Task: estimate the DFT (PBEsol) result for AgCu (P4/mmm) (remark: without LO-TO splitting).
Answer: highest phonon wavenumber at q = 0 (without LO–TO splitting) 211 1/cm

Q: What does HSEsol give for CaZr2TeO8 (Cmmm) (-1.5% biaxial strain parallel to (001)) (remark: without LO-TO splitting)?
A: The highest phonon wavenumber at q = 0 (without LO–TO splitting) is 858 1/cm.

Task: estimate the MACE-MPA-0 (machine-learned potential) result for rock-salt zirconium nitride (sheared by +2.25% between the [001] and [110] axes) (remark: without LO-TO splitting).
Answer: highest phonon wavenumber at q = 0 (without LO–TO splitting) 414 1/cm

Task: estimate the r2SCAN meta-GGA result for LuTaS4 (C2/c) (remark: without LO-TO splitting).
Answer: highest phonon wavenumber at q = 0 (without LO–TO splitting) 440 1/cm

Task: estimate the PET-MAD-S 1.6+D3(BJ) (machine-learned potential) result for AgBiW2O8 (P-1) (remark: without LO-TO splitting).
Answer: highest phonon wavenumber at q = 0 (without LO–TO splitting) 857 1/cm

Task: estimate the DFT-LDA result for V2Te (P4/nmm) (remark: without LO-TO splitting).
Answer: highest phonon wavenumber at q = 0 (without LO–TO splitting) 314 1/cm

Task: estimate the HSE06 hybrid DFT result for V4GaGeC2 (P-6m2) (remark: without LO-TO splitting).
Answer: highest phonon wavenumber at q = 0 (without LO–TO splitting) 694 1/cm

Q: What does HSE06 hybrid DFT give for Ga3NPSb (P3m1) (4 GPa) (remark: without LO-TO splitting)?
A: The highest phonon wavenumber at q = 0 (without LO–TO splitting) is 606 1/cm.

Q: What does PBEsol+D3(BJ) give for BiNO2F6 (Cmmm) (3 GPa) (remark: without LO-TO splitting)?
A: The highest phonon wavenumber at q = 0 (without LO–TO splitting) is 2355 1/cm.

Task: estimate the PET-MAD-S 1.6+D3(BJ) (machine-learned potential) result for ZrSn2S3Se3 (P3m1) (+1.5% uniaxial strain along [11-20]) (remark: without LO-TO splitting).
Answer: highest phonon wavenumber at q = 0 (without LO–TO splitting) 332 1/cm

Q: What does r2SCAN meta-GGA give for rock-salt titanium nitride (Fm-3m) (-2% biaxial strain parallel to (111)) (remark: without LO-TO splitting)?
A: The highest phonon wavenumber at q = 0 (without LO–TO splitting) is 555 1/cm.

Q: What does Stillinger-Weber (force field) give for Cd2HgZnSe4 (P-4m2) (remark: without LO-TO splitting)?
A: The highest phonon wavenumber at q = 0 (without LO–TO splitting) is 307 1/cm.

Q: What does HSE06 hybrid DFT give for TaO (tantalum monoxide) (R-3m) (4 GPa) (remark: without LO-TO splitting)?
A: The highest phonon wavenumber at q = 0 (without LO–TO splitting) is 388 1/cm.

Q: What does HSE06 hybrid DFT give for Y2ZnPd3 (R-3m) (remark: without LO-TO splitting)?
A: The highest phonon wavenumber at q = 0 (without LO–TO splitting) is 249 1/cm.

Q: What does r2SCAN meta-GGA give for Cs2NaFeCl6 double perovskite (Fm-3m) (+1.5% shear strain between [001] and [110]) (remark: without LO-TO splitting)?
A: The highest phonon wavenumber at q = 0 (without LO–TO splitting) is 287 1/cm.
Experiment gives unstrained Cs2NaFeCl6 (Fm-3m) a highest zone-centre phonon of 299.7 cm⁻¹ (single crystal, 110 K, polarised Raman scattering).

Task: estimate the DFT (PBEsol) result for BaZnAl3 (I4mm) (remark: without LO-TO splitting).
Answer: highest phonon wavenumber at q = 0 (without LO–TO splitting) 300 1/cm

Q: What does PET-MAD-S 1.6 (machine-learned potential) give for InAl3N2As2 (P3m1) (remark: without LO-TO splitting)?
A: The highest phonon wavenumber at q = 0 (without LO–TO splitting) is 701 1/cm.

Q: What does PBEsol+D3(BJ) give for Ba2MgH6 (Fm-3m) (remark: without LO-TO splitting)?
A: The highest phonon wavenumber at q = 0 (without LO–TO splitting) is 1221 1/cm.

Task: estimate the optB88-vdW result for W2TaAl3 (Cmmm) (remark: without LO-TO splitting).
Answer: highest phonon wavenumber at q = 0 (without LO–TO splitting) 331 1/cm

Q: What does DFT (PBEsol) give for ordered Ge0.5Si3.5C (R3m) (-2% biaxial strain parallel to (0001)) (remark: without LO-TO splitting)?
A: The highest phonon wavenumber at q = 0 (without LO–TO splitting) is 743 1/cm.

Task: estimate the MACE-MPA-0 (machine-learned potential) result for PdCoSi2 (P2_1) (remark: without LO-TO splitting).
Answer: highest phonon wavenumber at q = 0 (without LO–TO splitting) 363 1/cm

Task: estimate the DFT (PBEsol) result for PbHg2ZnS4 (R3m) (remark: without LO-TO splitting).
Answer: highest phonon wavenumber at q = 0 (without LO–TO splitting) 304 1/cm

Task: estimate the CHGNet 0.3.0 (machine-learned potential) result for Ni3ZnC (Pm-3m) (+0.8% biaxial strain parallel to (001)) (remark: without LO-TO splitting).
Answer: highest phonon wavenumber at q = 0 (without LO–TO splitting) 425 1/cm

Task: estimate the r2SCAN meta-GGA result for Ba3Ti2O7 (Fmm2) (-2.25% [010] uniaxial strain) (remark: without LO-TO splitting).
Answer: highest phonon wavenumber at q = 0 (without LO–TO splitting) 659 1/cm

Q: What does r2SCAN+D3(BJ) give for ZrTiSe2Te2 (P3m1) (+0.5% uniaxial strain along [11-20]) (remark: without LO-TO splitting)?
A: The highest phonon wavenumber at q = 0 (without LO–TO splitting) is 281 1/cm.

Q: What does PET-OMAD-S (machine-learned potential) give for BaSr (Pm-3m) (remark: without LO-TO splitting)?
A: The highest phonon wavenumber at q = 0 (without LO–TO splitting) is 90 1/cm.

Task: estimate the DFT (PBEsol) result for Ag2Bi2S3Se (C2) (on the lattice of Ag2Tl2S3Se) (remark: without LO-TO splitting).
Answer: highest phonon wavenumber at q = 0 (without LO–TO splitting) 300 1/cm

Q: What does r2SCAN meta-GGA give for MgBeC4 (Cmmm) (remark: without LO-TO splitting)?
A: The highest phonon wavenumber at q = 0 (without LO–TO splitting) is 2013 1/cm.

Q: What does HSE06 hybrid DFT give for MgNiAgIn (F-43m) (remark: without LO-TO splitting)?
A: The highest phonon wavenumber at q = 0 (without LO–TO splitting) is 236 1/cm.

Task: estimate the r2SCAN meta-GGA result for CdZn4Se4Te (R3m) (0.5 GPa) (remark: without LO-TO splitting).
Answer: highest phonon wavenumber at q = 0 (without LO–TO splitting) 235 1/cm

Q: What does HSE06 hybrid DFT give for Nb3MoRu2 (P4/mmm) (remark: without LO-TO splitting)?
A: The highest phonon wavenumber at q = 0 (without LO–TO splitting) is 266 1/cm.

Q: What does r2SCAN meta-GGA give for MgCN2 (magnesium cyanamide) (R-3m) (sheared by +0.75% between the [11-20] and [1-100] axes) (remark: without LO-TO splitting)?
A: The highest phonon wavenumber at q = 0 (without LO–TO splitting) is 2142 1/cm.